With r²SCAN+rVV10, we obtain for Sc2RbNTe2 (P4/mmm, no. 123) a net magnetic moment μ of 0.0 Bohr magnetons per atom.

With r²SCAN0, we obtain for CaO (Pm-3m) a net magnetic moment μ of 0.0 Bohr magnetons per atom.

Calculations on AuKI3 (P21/c, no. 14) with r²SCAN+rVV10 yield a ΔHf of -0.7 eV per atom.

Calculations on cesium manganese triiodide (CsMnI3) (P63/mmc, no. 194) with r²SCAN+rVV10 yield a spin polarisation of the current along its most favourable direction of 0.0 %, a maximum altermagnetic spin splitting of 0.00 eV, a mean altermagnetic band splitting of 0.000 eV and an energy of the lowest non-altermagnetic order relative to the lowest altermagnetic order of -0.8 meV per magnetic atom.

With r²SCAN+rVV10, we obtain for NO3I (P212121, no. 19) a ΔHf of -0.1 eV per atom.

Calculations on TaOs3SiB (P-62m) with r2SCAN yield a theoretical density of 17.17 g/cm3, an E_compound − E_competing phases of 45 meV atom⁻¹, an E_coh of 7.65 eV per atom and a total DOS at the Fermi energy of 0.26 per eV per atom.

Calculations on tripotassium orthovanadate (K3VO4) (I-43m, no. 217) with r2SCAN yield a theoretical density of 2.76 g/cm3 and an E_coh of 4.62 eV per atom.

With r²SCAN+rVV10, we obtain for Nb3Rh3Cs2Te12 (P1, no. 1) a ΔHf of -0.6 eV per atom.

With r2SCAN, we obtain for CoSc2 (I4/mcm, no. 140) a volume per atom of 19 Å^3/atom. In experiments on it, the volume is 19.04 Å³/atom (diffraction).

Calculations on Sr2Sc2B4O11 (P-1, no. 2) with r2SCAN yield a theoretical density of 3.65 g/cm3, an E_compound − E_competing phases of 0 meV atom⁻¹ and an E_coh of 6.73 eV per atom.

Calculations on NbSeI (R3m) with r²SCAN+rVV10 yield a computed smallest valence-to-conduction band separation at the same k-point of 0.82 eV.

Calculations on AlMoB4 (P6/mmm, no. 191) with r2SCAN yield a computed band-gap energy of 0.0 eV.